Computed values

| Compound | Symmetry | System | Functional | Mean atomic volume [A^3/atom] | expt. |
|---|---|---|---|---|---|
| cubic RhSi | P213 | - | r2SCAN | 13 | RhSi (P21/c): volume 13.04 Å³/atom (diffraction) |
| AgCuCdSiTe4 | I-4 | - | PET-OMat-S (machine-learned potential) | 30 | - |
| cubic Ca4Ni | Pm-3m | - | r2SCAN | 35 | - |
| monoclinic CdIn2GeSbAs3 | Cm | - | PBEsol | 28 | - |
| In2Al2P3As | P-4m2 | - | mBEEF | 24 | - |
| orthorhombic Nb5Mo | Cmmm | -2.4% uniaxial strain along [010] | r2SCAN+SOC | 18 | - |
| tetragonal Mg3SnSe4 | I-42m | - | LDA | 28 | - |
| orthorhombic ordered EuRh2As0.5P1.5 | Amm2 | - | PBEsol | 16 | - |